LiMoP2O7 (P21): theory against experiment

Volume
- experiment: 12.40 Å³/atom (diffraction)
- calculated, r²SCAN+U: 12.61 Å³/atom